DFT results

According to GGA-PBEsol, TiSiC2 (space group #160) (+2.4% uniaxial strain along [0001]) has a length of lattice vector a of 3.153 Å, a lattice constant c of 16.37 Å, a crystallographic density D_x of 3.532 g/cm3, a mean NN distance of 1.940 Å, a shortest Ti nearest-neighbour distance of 1.998 Å and a longest Ti bond length in the first coordination shell of 2.109 Å.
In experiments on TiNiSi (Pnma), a = 6.139 Å (powder, Guinier X-ray diffraction, on the paper's own axes). At the GGA-PBEsol level, E-phase TiNiSi (+1.5% biaxial strain in the (001) plane) shows a length of lattice vector a of 6.184 Å, a b-axis length of 3.681 Å, a lattice constant c of 6.882 Å, a crystallographic density D_x of 5.709 g/cm3, a mean NN distance of 2.392 Å and a shortest Si nearest-neighbour distance of 2.293 Å.
Measurements on GeFe2O4 (spinel, Fd-3m) at ambient pressure find a = 8.411 Å and a density of 5.51 g/cm³ (X-ray density, natural brunogeierite). According to GGA-PBE, spinel GeFe2O4 (at 3 GPa) has a length of lattice vector a of 8.406 Å, a crystallographic density D_x of 5.553 g/cm3, a mean NN distance of 1.887 Å, a shortest O nearest-neighbour distance of 1.796 Å, a longest O bond length in the first coordination shell of 1.796 Å and a relative volume variation of -1.653 %.
At the GGA-PBE level, ordered Sc0.6Ga0.4N (space group #139) (+2.4% biaxial strain in the (001) plane) shows a length of lattice vector a of 3.216 Å, a lattice constant c of 21.73 Å, a crystallographic density D_x of 5.087 g/cm3, a mean NN distance of 2.140 Å, a shortest Sc nearest-neighbour distance of 2.133 Å and a longest Sc bond length in the first coordination shell of 2.274 Å.